crystal & symmetry & case & method & result & observed \\
\hline
O6 Sr2 W1 Zn1 & I4/m, No. 87 & - & r2SCAN meta-GGA & volume 12.5 Å³ per atom & O6 Sr2 W1 Zn1 (Fm-3m): volume = 12.59 Å³/atom (diffraction) \\
ordered Zr$_{0.25}$Ti$_{0.75}$N & Cmmm, No. 65 & (201) facet & DFT (PBEsol) & surface energy 1.47 J/m² & - \\